- Tb3NS3 in Pnma: DFT-r2SCAN formation energy -2.3 eV/atom
- Al2CCl2 in R-3m: optB86b-vdW formation energy -0.8 eV/atom
- Ta2Ir3B5 in Imm2: DFT-r2SCAN formation energy -0.5 eV/atom
- Hf2Au in I4/mmm: DFT-r2SCAN formation energy -0.5 eV/atom
- Pb3Br2F4 in P-3m1: HSE06+D3 formation energy -1.9 eV/atom
- Nb4VSn2Si in I4/mcm: DFT-r2SCAN formation energy -0.4 eV/atom
- famatinite Cu3SbS4: r2SCAN+rVV10 formation energy -0.3 eV/atom [observed: formation enthalpy = -248 kJ/mol (powder, 298 K, EMF)]
- BaLaAl6 in Pmma: DFT-r2SCAN formation energy -0.3 eV/atom